Computed values

crystal; symmetry; experiment; theory; remark; maximum zone-center phonon frequency (no LO-TO splitting) [cm-1]
Ba4CuAuBi2; P4/mmm; -; PBEsol; without LO-TO splitting; 105
SnAl₂C; #166; -; MACE-MPA-0 (machine-learned potential); without LO-TO splitting; 439
Sr2Au3Ag4; Fmmm; -; MACE-MPA-0 (machine-learned potential); without LO-TO splitting; 157
C12H16ZnN2S8; C2/m; -; rVV10; without LO-TO splitting; 3115
Ti₅Al₂C₂N; #166; -; PET-OMat-S (machine-learned potential); without LO-TO splitting; 667
Co₄CP; #70; -; PET-OMat-S (machine-learned potential); without LO-TO splitting; 726
Cu₄Al₅; #2; -; MACE-MPA-0 (machine-learned potential); without LO-TO splitting; 327
Ba2YNbO6; Fm-3m; highest zone-centre phonon 806 cm⁻¹ (powder, Raman); PBEsol; without LO-TO splitting; 805
β-beryllium oxide; -; BeO (bromellite, P63mc): highest zone-centre phonon 1097 cm⁻¹ (Raman); LDA; without LO-TO splitting; 997
SiO₂ (silica); #1; SiO2 (rutile (stishovite), P42/mnm): highest zone-centre phonon 967 cm⁻¹ (Raman scattering); PBEsol; without LO-TO splitting; 1181
Sc2Te3; R-3c; -; MACE-MPA-0 (machine-learned potential); without LO-TO splitting; 236
In₂CN₂O₂; #194; -; BEEF-vdW; without LO-TO splitting; 2187